DFT results

sodium dititanate (Na2Ti2O5) (No. 12) by LDA+U -> cell volume per atom 13 Å³ per atom
LiCdGaTe3 (No. 8) by DFT-PBEsol -> harmonic average of the effective mass of holes over crystal directions 0.289 m_e, G_VRH 12.39 GPa, Hill-averaged Young's modulus 32.86 GPa, isotropic Poisson ratio (VRH) 0.326, polycrystalline longitudinal sound velocity 3.056 km s⁻¹
PdNiGe (No. 129) by AM05 -> cell volume per atom 13 Å³ per atom
Sr2AgAl (P4/mmm) by DFT-PBEsol (remark: doubtful) -> density of states within about 0.2 eV of the Fermi energy 0.699 states/eV per atom
Pt3Te2 (No. 155) by DFT-r2SCAN -> resistivity ρ at 300 K 21 μΩ-cm
YRuCu (No. 74), (001) in-plane biaxial strain of +2% by DFT-HSE06 -> cell volume per atom 17 Å³ per atom
ZrZnAlIn (Pmmm) by DFT-HSE06 -> cell volume per atom 18 Å³ per atom
Cs2PbMnBr6 (No. 164) by DFT-HSE06 -> lowest zone-centre optic mode frequency (negative when imaginary) 12.49 cm^-1
ordered Cd0.8Mg0.2Se0.8Te0.2 (No. 44) by DFT-HSE06 -> theoretical E_g 1.6 eV
Y2AsTe (No. 166) by DFT (LDA) -> cell volume per atom 25 Å³ per atom
KRhF6 (No. 148), pressure: 20 GPa by DFT-r2SCAN -> density of states within about 0.2 eV of the Fermi energy 0.540 states/eV per atom, spin polarization near the Fermi level -100 %, largest single-site spin moment (m_max) 1.044 μB
Zn2Pb2Bi3As (No. 5) by DFT-PBEsol (remark: without LO-TO splitting) -> highest optical phonon frequency at Γ 235 cm^-1
AgAl2O3Cl (Cm) by DFT-r2SCAN -> cell volume per atom 15 Å³ per atom
InAl3As3N (No. 6) by DFT-PBEsol (remark: without LO-TO splitting) -> highest optical phonon frequency at Γ 616 cm^-1
ordered Mg0.625Cd0.125Zn0.25O (No. 123) by DFT-r2SCAN -> formation enthalpy -2.4 eV atom⁻¹
Ba2FeH6 (No. 225) by RPA@r2SCAN -> formation enthalpy -0.5 eV atom⁻¹
SrBaZnN2 (No. 107) by DFT-PBEsol (remark: doubtful: two programs disagree under PBEsol) -> CBM effective mass 0.95 m_e
TaRhP (No. 189) by DFT (LDA) (remark: doubtful: it includes the strain energy of another functional's geometry) -> formation enthalpy -0.9 eV atom⁻¹
Sr2OI2 (No. 72), (100) in-plane biaxial strain of +2% by DFT-PBEsol -> lowest zone-centre optic mode frequency (negative when imaginary) 47.66 cm^-1, direction-averaged optical dielectric constant 4.107, isotropically averaged refractive index n(λ → ∞) 2.027
CsPN2 (Fd-3m) by DFT-PBEsol (remark: doubtful) -> harmonic average of the effective mass of holes over crystal directions 0.687 m_e
CaZn3Al (I4mm) by DFT-HSE06 -> formation enthalpy -0.2 eV atom⁻¹
CsSrBiBr6 (No. 149), (11-20) in-plane biaxial strain of +1.6% by DFT-HSE06 -> theoretical E_g 4.5 eV
Cu2Ga2SeTe3 (C2), -1.2% biaxial strain in the (001) plane by DD-r2SCANH -> theoretical E_g^dir 1.226 eV
BaCaMg (No. 107) by PET-OMAD-S (machine-learned potential) (remark: without LO-TO splitting) -> highest optical phonon frequency at Γ 173 cm^-1
IrPt4 (No. 87) by DFT-PBEsol -> density of states within about 0.2 eV of the Fermi energy 1.522 states/eV per atom, G_VRH 101.5 GPa, Hill-averaged Young's modulus 274.3 GPa, elastic stiffness constant C11 429.4 GPa, elastic stiffness constant C12 239.2 GPa, elastic stiffness constant C13 252.6 GPa
ZrCo2Al (No. 139) by DFT-PBEsol -> total magnetic moment per atom 0.2 μ_B/atom; vs observed: ZrCo2Al (L2_1, Fm-3m): saturation moment per atom = 0.15 μB
Ta2Al3Sn (No. 69) by DFT-HSE06 (remark: doubtful: the cell and its end members may not have kept one structure) -> ΔE_mix vs. I4/mcm TaSn2 and I4/mcm TaAl2 -30.26 meV per atom
ordered In0.25Ga0.5Al0.25Sb (No. 111), (001) in-plane biaxial strain of +1% by evGW@r2SCAN -> theoretical E_g 0.8 eV
PtNi (R-3m), +0.5% biaxial strain in the (11-20) plane by DFT (LDA) -> density of states within about 0.2 eV of the Fermi energy 1.659 states/eV per atom, average Fermi velocity 3.099 10⁵ m/s, spin polarization near the Fermi level -60.81 %, largest single-site spin moment (m_max) 0.741 μB, strain energy 0.912 meV per atom, average in-plane stress (tensile positive) 2.222 GPa; vs observed: unstrained Ni0.5Pt0.5 (alloy, Fm-3m): ordered moment = 0.28 μB (for Ni, magnetic diffuse neutron scattering)
strontium nickelate (SrNiO3) (No. 221) by DFT-PBEsol (remark: doubtful) -> spin polarization near the Fermi level -47.21 %
ordered ZrS0.5SeTe0.5 (No. 156) by HISS+SOC -> theoretical E_g 0.0 eV
Ca2Al2Se5 (No. 164), under biaxial strain of +1.5% in the (0001) plane, other dimensions fixed by HSE06+D3 -> theoretical E_g 1.6 eV